Calculated properties

Calculations on a Bi_Si center (site 2 of 2) in La₂Si₂O₇ [P2₁/m, No. 11] (12.5% Bi) with r2SCAN yield a calculated widest gap in the density of states around E_F of 2.918 eV and a calculated energy of the lowest unoccupied state relative to the highest occupied state of 1.144 eV.
Calculations on a V_As⁰ center in chalcopyrite ZnSiAs₂ (32-atom cell) with SCAN yield a calculated widest gap in the density of states around E_F of 0.376 eV and a calculated energy of the lowest unoccupied state relative to the highest occupied state of 0.018 eV. In experiments on undoped ZnSiAs2 (chalcopyrite, I-42d), the band gap is 1.7 eV (298 K).
Calculations on ordered Sn₀.₇₅Ge₀.₂₅O₂ [Cmmm, No. 65] with r2SCAN yield a calculated widest gap in the density of states around E_F of 1.545 eV and a calculated energy of the lowest unoccupied state relative to the highest occupied state of 1.545 eV.
With LDA, we obtain for a V_O⁰ center (site 1 of 2) in Rb₃TaO₈ [I-42m, No. 121] (24-atom cell) a calculated widest gap in the density of states around E_F of 3.212 eV and a calculated energy of the lowest unoccupied state relative to the highest occupied state of 3.212 eV.
With PBE+D3(BJ), we obtain for Mg₅ZnO₆ [P2/m, No. 10] a calculated widest gap in the density of states around E_F of 3.460 eV and a calculated energy of the lowest unoccupied state relative to the highest occupied state of 3.460 eV.
Calculations on a S_As center (site 5 of 6) in Ga₂AlAs₃ [Cm, No. 8] (8.33% S) with HSE06 yield a calculated widest gap in the density of states around E_F of 1.045 eV and a calculated energy of the lowest unoccupied state relative to the highest occupied state of 0.000 eV.
Calculations on a V_F⁰ center in CrF₃ [R-3c, No. 167] (32-atom cell) with SCAN yield a calculated widest gap in the density of states around E_F of 0.879 eV and a calculated energy of the lowest unoccupied state relative to the highest occupied state of 0.325 eV.
Calculations on a V_Ga⁰ center in ordered Ga₀.₂₅Al₀.₇₅N [P-43m, No. 215] (32-atom cell) with HSE06@PBE yield a calculated widest gap in the density of states around E_F of 2.548 eV, a calculated energy of the lowest unoccupied state relative to the highest occupied state of 1.173 eV, a total spin magnetic moment of the cell of 3 Bohr magnetons and a largest on-site spin moment of 0.223 Bohr magnetons. As measured, Ga0.25Al0.75N (alloy, wurtzite, P63mc) has a band gap of 5.25 eV (film, 300 K, deep-UV photoluminescence).
Calculations on ordered ScIn₀.₅Ga₀.₅O₃ [R3, No. 146] with HSE06 yield a calculated widest gap in the density of states around E_F of 4.936 eV and a calculated energy of the lowest unoccupied state relative to the highest occupied state of 4.936 eV.
Calculations on a Zn_In center (site 4 of 4) in ordered In₀.₈Ga₀.₂P [Cm, No. 8] (1 in 12) with PBEsol yield a calculated widest gap in the density of states around E_F of 0.494 eV and a calculated energy of the lowest unoccupied state relative to the highest occupied state of 0.000 eV. When undoped In0.8Ga0.2P (alloy, F-43m) is measured, the band gap is 1.54 eV (single crystal, 300 K, direct, absorption).
With r2SCAN, we obtain for an Ag_Zn center (site 1 of 2) in Zn₂HfSnO₆ [R3, No. 146] (25% Ag) a calculated widest gap in the density of states around E_F of 2.130 eV and a calculated energy of the lowest unoccupied state relative to the highest occupied state of 0.000 eV.
With PBEsol, we obtain for a P_C center in 2H-SiC [P6₃mc, No. 186] (under -0.75% of biaxial strain in the (0001) plane, 1 in 18) a calculated widest gap in the density of states around E_F of 1.523 eV and a calculated energy of the lowest unoccupied state relative to the highest occupied state of 0.000 eV. In the lab, undoped SiC (2H, P63mc) shows a band gap of 3.2 eV.
With PBEsol, we obtain for InOF [Fddd, No. 70] a calculated widest gap in the density of states around E_F of 1.223 eV and a calculated energy of the lowest unoccupied state relative to the highest occupied state of 1.223 eV.
With HSE06, we obtain for a neutral Cl vacancy in K2BrCl [P4/mmm] (32-atom cell) a calculated widest gap in the density of states around E_F of 4.603 eV, a calculated energy of the lowest unoccupied state relative to the highest occupied state of 0.536 eV, a total spin magnetic moment of the cell of 1 Bohr magnetons and a largest on-site spin moment of 0.008 Bohr magnetons.
Calculations on ordered Mg₀.₁₂₅Zn₀.₈₇₅O [P3m1, No. 156] with PBE0 yield a calculated widest gap in the density of states around E_F of 3.414 eV and a calculated energy of the lowest unoccupied state relative to the highest occupied state of 3.414 eV.
Calculations on a Hfᵢ⁰ center in ordered Hf₀.₅Zr₀.₅O₂ [Pc, No. 7] (24-atom cell) with r2SCAN yield a calculated widest gap in the density of states around E_F of 2.471 eV and a calculated energy of the lowest unoccupied state relative to the highest occupied state of 0.392 eV.
With PBE, we obtain for a Si_N center in c-BN (1 in 27) (remark: doubtful: the moment doesn't fit the electron count, so bands are partly filled on this k-mesh) a calculated widest gap in the density of states around E_F of 2.308 eV and a calculated energy of the lowest unoccupied state relative to the highest occupied state of 0.000 eV. Experiment gives undoped BN (zincblende, F-43m) a band gap of 6.4 eV (300 K, indirect).
Calculations on a Ge_Ga center in ordered In₀.₇₅Ga₀.₂₅Se₀.₇₅S₀.₂₅ [P3m1, No. 156] (1 in 4) with LDA (remark: doubtful) yield a calculated widest gap in the density of states around E_F of 0.207 eV.
Calculations on perovskite KTaO₃ with PBEsol yield a calculated widest gap in the density of states around E_F of 2.135 eV and a calculated energy of the lowest unoccupied state relative to the highest occupied state of 2.135 eV. When KTaO3 (Pm-3m) is measured, the band gap is 3.5 eV (powder, diffuse reflectance).
Calculations on ordered Sn₀.₅Ge₁.₅SiN₄ [Pm, No. 6] with HSE06 yield a calculated widest gap in the density of states around E_F of 3.778 eV and a calculated energy of the lowest unoccupied state relative to the highest occupied state of 3.778 eV.
With B3LYP, we obtain for a P_As center in In₂GaAsSb₂ [Pmn2₁, No. 31] (1 in 4) (remark: doubtful) a calculated widest gap in the density of states around E_F of 0.202 eV and a calculated energy of the lowest unoccupied state relative to the highest occupied state of 0.202 eV.
With PBEsol, we obtain for baddeleyite-type TaNO a calculated widest gap in the density of states around E_F of 1.916 eV and a calculated energy of the lowest unoccupied state relative to the highest occupied state of 1.916 eV. Experimentally, it has a band gap of 2.4 eV (powder, diffuse reflectance).
Calculations on a neutral N vacancy (site 2 of 2) in β-Si3N4 [P63/m] (42-atom cell) with PBEsol (remark: doubtful: the moment doesn't fit the electron count, so bands are partly filled on this k-mesh) yield a calculated widest gap in the density of states around E_F of 1.334 eV and a calculated energy of the lowest unoccupied state relative to the highest occupied state of 0.000 eV. In experiments on undoped Si3N4 (amorphous), the band gap is 5.0 eV (298 K).
Calculations on a neutral O vacancy (site 7 of 9) in LaYO3 [P1] (30-atom cell) with PBEsol yield a calculated widest gap in the density of states around E_F of 2.690 eV and a calculated energy of the lowest unoccupied state relative to the highest occupied state of 0.317 eV.